Computed values

K2Mg(CO3)2 (space group R-3m) by r²SCAN+rVV10 → energy of formation -2.11 eV/atom
TaNiAl (space group F-43m) by r2SCAN → energy of formation -0.38 eV/atom
Cs2Se (space group P4/nmm) by r²SCAN+rVV10 → energy of formation -1.28 eV/atom
Ti3NbC2 (space group R-3m) by r2SCAN → energy of formation -0.68 eV/atom
Zr2Fe3Be (space group P63/mmc) by r2SCAN → energy of formation -0.18 eV/atom
KCu2Mg2V3O12 (space group C2/c) by r2SCAN → energy of formation -2.31 eV/atom
TiSnF8 (space group C2) by r²SCAN+rVV10 → energy of formation -3.10 eV/atom
Na3BiMg2O6 (space group C2/m) by r2SCAN → energy of formation -1.95 eV/atom
Na3AuO2 (space group Fmmm) by r2SCAN → energy of formation -1.16 eV/atom
Li2BaF4 (space group P2) by r2SCAN → energy of formation -3.56 eV/atom
Li6SiCl2 (space group Immm) by r2SCAN → energy of formation -0.90 eV/atom
LiOsN2 (space group P63/mmc) by r2SCAN → energy of formation -0.02 eV/atom
MnHfF6 (space group R-3) by r2SCAN → energy of formation -3.63 eV/atom
Si(CN)Br3 (space group R3m) by r²SCAN+D4 → energy of formation -0.35 eV/atom
Te2O3F2 (space group P-1) by r²SCAN+D4 → energy of formation -1.55 eV/atom
K3AgCl6 (space group P21/c) by HSEsol → energy of formation -1.34 eV/atom
BiTe (space group Fm-3m) by r²SCAN+rVV10 → energy of formation -0.07 eV/atom; vs measured: BiTe (P-3m1): formation enthalpy -34 kJ/mol, or -0.1762 eV/atom (298 K, EMF of concentration cells)
Ag2TiO3 (space group Fddd) by r2SCAN → energy of formation -1.64 eV/atom
LaYOSe2 (space group P21/m) by r²SCAN+rVV10 → energy of formation -2.89 eV/atom
MgAuF5 (space group P-1) by r2SCAN → energy of formation -2.31 eV/atom
Lu2YFe3Al3 (space group R-3m) by PBEsol → energy of formation -0.32 eV/atom
ScMnCoNi (space group F-43m) by r2SCAN → energy of formation -0.33 eV/atom
SrMo6Se2S6 (space group R-3) by r2SCAN → energy of formation -0.97 eV/atom
Na2H2S3O10F2 (space group P21212) by r²SCAN+rVV10 → energy of formation -1.66 eV/atom
LiCo(SO4)2 (space group P-4) by r²SCAN+U → energy of formation -1.57 eV/atom
Hf3Re3B2As (space group P-6) by r2SCAN → energy of formation -0.67 eV/atom
orthorhombic BeSiN2 by r²SCAN+rVV10 → energy of formation -1.46 eV/atom
AlTiTaO6 (space group P42nm) by HSE06 → energy of formation -3.07 eV/atom
P4S16 (space group P-1) by r²SCAN+D4 → energy of formation -0.11 eV/atom
Rb2O3(ClO4) (space group Pmn21) by r2SCAN → energy of formation -0.69 eV/atom
Cs2NaCuSe6 (space group C2) by r²SCAN+rVV10 → energy of formation -0.69 eV/atom
BeGaBS4 (space group I-4) by HSEsol → energy of formation -0.82 eV/atom